Simulation summary

Formula	Space group	System	measured	Theory	Remark	Result
tetragonal TiPbO3	-	-	-	GW (G₀W₀@PBE)	-	computed bandgap energy 3.5 eV
tetragonal Ti2Cd intermetallic	I4/mmm	+0.8% biaxial strain in the (001) plane	-	MACE-MPA-0 (machine-learned potential)	-	E_strain 0.904 meV atom⁻¹; average in-plane normal stress (+ tensile, − compressive) 0.962 GPa
hcp Re	-	+2.4% biaxial strain in the (0001) plane	unstrained Re (P63/mmc): resistivity = 17.5 μΩ cm (single crystal, in the basal plane, 275 K), electron–phonon coupling constant = 0.46 (by McMillan's formula, McMillan formula from Tc and Debye temperature); unstrained Re (hcp, P63/mmc): resistivity = 17.63 μΩ cm (single crystal, along c, 300 K)	r2SCAN	-	min. optical phonon freq. at Γ (imag. as negative) 50.92 1/cm; 300 K lattice-scattering resistivity in the basal plane 30.71 μΩ cm; phonon contribution to the c-axis resistivity at 300 K 21.28 μΩ cm; e-ph coupling constant 1.164; conduction-electron mean free path at 300 K 2.692 nm
fluorite-type NiSi2	-	-	-	r2SCAN	without LO-TO splitting	highest phonon wavenumber at q = 0 (without LO–TO splitting) 334 1/cm
rhombohedral NaScS2 (sodium scandium sulfide)	R-3m	-	-	PBEsol	-	C33 86.13 GPa; C44 32.25 GPa; VRH Poisson's ratio 0.232; isotropic aggregate VP 6.130 km s⁻¹; transverse wave speed cT in a polycrystalline solid 3.622 km s⁻¹; Debye temperature derived from elastic moduli 442.6 K
hexagonal HfMoN2 (hafnium molybdenum nitride)	P-6m2	-	-	r2SCAN	doubtful	300 K lattice-scattering resistivity in the basal plane 118.4 μΩ cm; phonon contribution to the c-axis resistivity at 300 K 165.7 μΩ cm; e-ph coupling constant 1.486; conduction-electron mean free path at 300 K 1.145 nm
beta-Li3N	-	-3% uniaxial strain along [1-100]	unstrained Li3N (P6/mmm): volume = 11.36 Å³/atom (diffraction)	PBEsol	-	average volume per atom 8 Å3/atom
tetragonal KLiTe (potassium lithium telluride)	P4/nmm	at 4 GPa	-	PET-OMat-S (machine-learned potential)	-	mean κ_lat (T = 300 K) 4.944 W/m-K; lattice thermal conductivity perpendicular to the c axis at 300 K 6.066 W/m-K; phonon thermal conductivity along the c-axis at 300 K 2.700 W/m-K; isotopically pure lattice thermal conductivity κ_pure at 300 K, averaged over x, y and z 5.236 W/m-K